DFT results

When Ta2VMo [Fm-3m] is calculated with HSE06 hybrid DFT, the cell volume per atom is 16.1 Å3/atom. When MgZn3O4 [Pmmm] is calculated with r2SCAN meta-GGA, the cell volume per atom is 9.7 Å3/atom. We ran r2SCAN meta-GGA on Hf2AlSiGe [Imm2] and found that its cell volume per atom is 17.1 Å3/atom. We ran SevenNet-l3i5 (machine-learned potential) on Hf2S [P6_3/mmc] (+1.2% uniaxial deformation along [11-20]) and found that its cell volume per atom is 19.6 Å3/atom. We ran DFT (PBEsol) on Co2Ni4AlGe5 [I4/mmm] and found that its cell volume per atom is 12.1 Å3/atom. We ran DFT (PBEsol) on NaCaMgInBr6 [R3] and found that its cell volume per atom is 30.1 Å3/atom. We ran r2SCAN meta-GGA on SrAg2Ge2 [I4/mmm] and found that its cell volume per atom is 21.5 Å3/atom. As measured, SrAg2Ge2 (I4/mmm) has a volume of 21.49 Å³/atom (diffraction). When K2MgSiS4 [I-42m] is calculated with PET-OMAD-S (machine-learned potential), the cell volume per atom is 22.8 Å3/atom. We ran DFT (PBEsol) on SrSnNb2O8 [C2/m] and found that its cell volume per atom is 16.3 Å3/atom. When Ge13C [I-4m2] (under biaxial strain of +2% in the (001) plane) is calculated with PET-OMAD-S (machine-learned potential), the cell volume per atom is 21.4 Å3/atom. We ran r2SCAN+rVV10 on SnHgSeTe [P-6m2] and found that its cell volume per atom is 35.1 Å3/atom. We ran r2SCAN meta-GGA on NbRu2CN2 [Amm2] and found that its cell volume per atom is 10.2 Å3/atom.